1. fcc Pd, (111) surface plane, 11.4 Å film: PET-OMat-S (machine-learned potential) surface formation energy 1.3 J m⁻² [measured: Pd (fcc, Fm-3m): mean surface energy = 2.1 J/m²]
2. Zr2As3Se [P4mm], neutral interstitial hydrogen (H_i), 24-atom cell: SCAN density of states within about 0.4 eV of the Fermi energy 0.220 states/eV per atom
3. cuprite-type Ag2O: LDA volume per atom 17 Å3/atom [measured: volume = 17.50 Å³/atom (diffraction)]
4. MgSiP2 [R-3m], (10-10) surface plane, 7.1 Å film: r²SCAN (remark: doubtful: it includes the strain energy of another functional's geometry) surface formation energy 0.8 J m⁻²
5. MoSSe [P-3m1], 2D slab, 1 layer: PBE+D3(BJ) (remark: doubtful) EA 4.3 eV
6. GeSiN2O [P21], (100) surface plane, 19.3 Å film: PET-OMat-S (machine-learned potential) surface formation energy 1.7 J m⁻²
7. InAl2P3 [I-4m2]: r²SCAN calculated band-gap energy 1.9 eV
8. Ge2Si5C5 [Cm]: r²SCAN mean separation ⟨d⟩ between germanium and its 3 closest neighbors 2.234 angstrom
9. Ga2PAs [P3m1], (11-20) surface, 3.9 Å film: PBE+D3(BJ) EA 3.8 eV
10. 3C-SiC [F-43m]: GFN1-xTB (tight binding) volume per atom 11 Å3/atom [measured: volume = 10.35 Å³/atom (diffraction)]
11. CdI2-type MgI2, 2D slab, 3 layers: HSE06@PBE EA 2.4 eV
12. In2S3 [R-3], (11-20) surface, 12.9 Å film: HSE06 ionization potential (IP) 7.3 eV
13. NiAs-type SnCu, (10-10) surface plane, 3.6 Å film: PBE (remark: doubtful) density of states within about 0.2 eV of the Fermi energy 0.524 states/eV per atom
14. NiCu5 [P4/mmm], (110) surface plane, 5.3 Å film: PBEsol (remark: doubtful) density of states within about 0.2 eV of the Fermi energy 0.575 states/eV per atom
15. CdHgZnTe3 [Cm]: Stillinger-Weber (force field) volume per atom 32 Å3/atom
16. Sn4SSe7 [Pm], 2D slab, 2 layers: PBE+D3(BJ) (remark: doubtful) EA 5.3 eV
17. galena (PbS) [Fm-3m], (001) surface, 5.9 Å film: r²SCAN mean nearest-neighbour distance 2.657 angstrom, distance between the top and bottom atomic planes of the slab 2.854 angstrom, separation of the closest pair of atoms 2.657 angstrom
18. Bi4Sb2STe8 [C2/m], 2D slab, 1 layer: rVV10 EA 4.7 eV
19. Ge2SiC [P3m1]: PBE density of states within about 0.2 eV of the Fermi energy 0.148 states/eV per atom, mean magnitude of the group velocity on the Fermi surface 3.948 10⁵ m/s
20. InAl3As3P [Cm]: PBEsol calculated band-gap energy 1.3 eV
21. PdNi3 [Pmmn], (100) surface, 4.1 Å film: PBEsol density of states within about 0.2 eV of the Fermi energy 1.849 states/eV per atom, spin polarization around the Fermi energy -78.98 %, largest local magnetic moment (spin contribution) 0.747 μ_B
22. Ga5P2N2As [Cm]: PBE ρ 4.956 g/cm^3, mean nearest-neighbour distance 2.114 angstrom, length of lattice vector a 12.21 angstrom, cell parameter along the b axis 3.657 angstrom, lattice parameter c 8.924 angstrom, β (conventional cell) 120.2 deg
23. AgCuSnSe3 [Cm], (010) surface plane, 4.1 Å film: PBEsol ionization potential (IP) 5.1 eV
24. ScIn2N3 [Cmc21], (100) surface plane, 16.0 Å film: HSEsol EA 4.0 eV